- Cu₂ZnO₄ (space group I4₁/a), +0.5% (110) biaxial strain: PET-OMAD-S (machine-learned potential) V/N 10 Å3/atom
- Hf₂WGeO₈ (space group P2): PET-OMat-S (machine-learned potential) V/N 14 Å3/atom
- Cu3TeS3Cl (space group R3m): PET-OMAD-S (machine-learned potential) V/N 19 Å3/atom; vs measured: volume = 20.25 Å³/atom (diffraction)
- rock salt lanthanum monobismuthide: RPBE V/N 38 Å3/atom
- PbSi₇C₈ (space group P3m1), +1.5% [0001] uniaxial strain: LDA V/N 11 Å3/atom
- AgGaOS (space group P3m1): MACE-MPA-0 (machine-learned potential) V/N 17 Å3/atom
- barium metasilicate (space group Amm2), -2% (001) biaxial strain: PBEsol V/N 13 Å3/atom
- Sc3InGa2N6 (space group P3m1), -2.4% biaxial strain in the (0001) plane: r2SCAN V/N 11 Å3/atom